First-principles data

Calculations on IrMoO5 in Amm2 with PET-OMat-S (machine-learned potential) yield a lowest ω_opt(Γ) (< 0 if imaginary) of 59.03 cm-1. With PBE+D3(BJ), we obtain for In3GaTe2S2 in P3m1 an electron effective mass of 0.09 mₑ. Calculations on ordered Al0.5Ga1.5O3 in Cm with TPSS yield a calculated VBM–CBM gap of 2.80 eV. In experiments on Al0.5Ga1.5O3 (alloy, monoclinic beta, C2/m), the band gap is 5.15 eV (film, XPS energy loss onset). Calculations on LaCrGe3 (lanthanum chromium germanide) in P63/mmc (uniaxially strained by -1.5% along [11-20]) with PBE yield a calculated VBM–CBM gap of 0.00 eV. Measurements on unstrained LaCrGe3 (hexagonal, P63/mmc) find a band gap of 0 eV (metallic, no gap). Calculations on NaAsF6 (sodium hexafluoroarsenate(V)) in Fm-3m with GLLB-SC yield a calculated direct band gap of 8.814 eV. With PBEsol+D3(BJ), we obtain for SnS2 (tin(IV) sulfide) in I-42d a mean atomic volume of 24.7 Å³/atom. Calculations on rutile stannic oxide in P42/mnm with PW91 yield a mean atomic volume of 12.5 Å³/atom. Experimentally, it has a volume of 11.91 Å³/atom (diffraction). With PBEsol, we obtain for Zn2SSe in P3m1 (at 1.5 GPa) a calculated VBM–CBM gap of 1.54 eV.